{"compound": "In₅ScN₆", "space_group": "Cm", "method": "DFT-PBEsol", "volume per atom [A^3/atom]": 15}
{"compound": "NaLaTi₂O₆", "space_group": "P4/mmm", "method": "DFT (LDA)", "heat of formation [eV per atom]": -3.5}
{"compound": "Cs₂CuF₄", "space_group": "I4/mmm", "system": "on the lattice of Cs2AgF4", "method": "DFT-PBE", "remark": "doubtful: the cells may be in different spin or electronic states, so their differences needn't come from the stated change", "net magnetic moment μ [Bohr magnetons per atom]": 0.1}
{"compound": "Ge₂InGaTe₅", "space_group": "P3m1", "system": "+1.5% biaxial strain in the (0001) plane", "method": "rev-vdW-DF2", "cell parameter a [Å]": 4.258, "lattice parameter c [Å]": 16.40, "ρ_calc [g/cm3]": 6.240, "avg. NN distance r_NN [Å]": 2.905, "distance from gallium to the closest atom in its first coordination shell [Å]": 2.783, "maximum first-shell Ga–neighbour separation r_max [Å]": 2.783}
{"compound": "Sn₄AsF₄Cl", "space_group": "Cm", "system": "at 6 GPa", "method": "DFT (LDA)", "volume per atom [A^3/atom]": 17}
{"compound": "CdHgTe₂", "space_group": "P4̄m2", "method": "DFT-PBE", "heat of formation [eV per atom]": -0.3}
{"compound": "BaSrHfSnO₆", "space_group": "Pmmm", "system": "+0.8% uniaxial strain along [010]", "method": "DFT-PBE", "remark": "doubtful", "harmonic average of the effective mass of holes over crystal directions [mₑ]": 1.185}
{"compound": "Sb₄P₃I₃", "space_group": "Pm", "system": "at 3 GPa", "method": "MACE-MPA-0 (machine-learned potential)", "volume per atom [A^3/atom]": 29}
{"compound": "cubic Rb₂Se", "system": "+1.6% biaxial strain in the (110) plane", "method": "PBE+D3(BJ)", "volume per atom [A^3/atom]": 44, "experiment": "unstrained Rb2Se (Fm-3m): volume 42.97 Å³/atom (diffraction)"}
{"compound": "Ti₃V₂Ge₃", "space_group": "P6₃/mcm", "method": "MACE-MPA-0 (machine-learned potential)", "elastic stiffness coefficient c44 [GPa]": 58.57, "Poisson's ratio (Hill)": 0.304, "longitudinal sound velocity v_l (polycrystalline) [km s⁻¹]": 6.371, "speed of sound (shear waves, polycrystal) [km s⁻¹]": 3.383, "Debye temperature (elastic) [K]": 454.5}
{"compound": "MgZn₅S₃Se₃", "space_group": "Pm", "method": "MACE-MPA-0 (machine-learned potential)", "arithmetic mean of the Voigt and Reuss shear moduli [GPa]": 26.09, "E_Hill [GPa]": 68.19, "Poisson's ratio (Hill)": 0.307, "longitudinal sound velocity v_l (polycrystalline) [km s⁻¹]": 4.713, "speed of sound (shear waves, polycrystal) [km s⁻¹]": 2.488, "Debye temperature (elastic) [K]": 293.5}
{"compound": "GeSnO₃", "space_group": "Amm2", "method": "DFT-PBEsol", "lowest ω_opt(Γ) (< 0 if imaginary) [cm-1]": -222.6, "mean high-frequency relative permittivity": 5.431, "isotropically averaged refractive index n(λ → ∞)": 2.330}